{"formula": "CaNi5Si3", "sg": "Cmcm", "case": "compare: mixture", "xc": "DFT (LDA)", "V_LDA [A^3/atom]": 13.05, "energy of formation ΔEf (DFT-LDA) [eV/atom]": -0.676}
{"formula": "Ge₃Lu₂Ni", "sg": "P6/mmm, hexagonal", "case": "compare: mixture", "xc": "DFT (LDA)", "V_LDA [A^3/atom]": 17.54, "energy of formation ΔEf (DFT-LDA) [eV/atom]": -0.717}
{"formula": "Be₂CrN₄Sr", "sg": "P31c, trigonal", "case": "compare: mixture", "xc": "DFT (LDA)", "V_LDA [A^3/atom]": 11.60, "energy of formation ΔEf (DFT-LDA) [eV/atom]": -1.079}
{"formula": "Ca₂(OH)₄·3H₂O", "sg": "C2, monoclinic", "case": "compare: mixture", "xc": "DFT (LDA)", "V_LDA [A^3/atom]": 8.19, "energy of formation ΔEf (DFT-LDA) [eV/atom]": -1.750}
{"formula": "Ni2GaAl", "sg": "Fm-3m", "case": "compare: mixture", "xc": "DFT (LDA)", "V_LDA [A^3/atom]": 11.39, "energy of formation ΔEf (DFT-LDA) [eV/atom]": -0.572}
{"formula": "B₂Be₆O₉", "sg": "P2₁, monoclinic", "case": "compare: mixture", "xc": "DFT (LDA)", "V_LDA [A^3/atom]": 6.72, "energy of formation ΔEf (DFT-LDA) [eV/atom]": -2.961}
{"formula": "CaCl₂O₈", "sg": "Fddd, orthorhombic", "case": "compare: mixture", "xc": "DFT (LDA)", "V_LDA [A^3/atom]": 11.05, "energy of formation ΔEf (DFT-LDA) [eV/atom]": -0.953, "observed": "CaCl2O8 (Pbca): formation enthalpy -737 kJ/mol, or -0.694 eV/atom (298.15 K); CaCl2O8 (Pbca): volume 13.46 Å³/atom (295 K, diffraction)"}
{"formula": "Hf₂N₆Zr₃", "sg": "C2/m, monoclinic", "case": "compare: mixture", "xc": "DFT (LDA)", "V_LDA [A^3/atom]": 12.18, "energy of formation ΔEf (DFT-LDA) [eV/atom]": -1.984}
{"formula": "full-Heusler Fe₂SiTi", "case": "compare: mixture", "xc": "DFT (LDA)", "V_LDA [A^3/atom]": 10.84, "energy of formation ΔEf (DFT-LDA) [eV/atom]": -0.788}
{"formula": "Cs₄MnS₄", "sg": "P-1, triclinic", "case": "compare: mixture", "xc": "DFT (LDA)", "V_LDA [A^3/atom]": 31.38, "energy of formation ΔEf (DFT-LDA) [eV/atom]": -0.963, "highest LDA on-site magnetic moment [μB]": 3.37}
{"formula": "AlB₂Ir₅Sc₂", "sg": "P4/mbm, tetragonal", "case": "compare: elements", "xc": "DFT (LDA)", "V_LDA [A^3/atom]": 12.83, "energy of formation ΔEf (DFT-LDA) [eV/atom]": -0.946}
{"formula": "K2TiSiO5", "sg": "C2/m", "case": "compare: mixture", "xc": "DFT (LDA)", "V_LDA [A^3/atom]": 17.28, "energy of formation ΔEf (DFT-LDA) [eV/atom]": -2.852}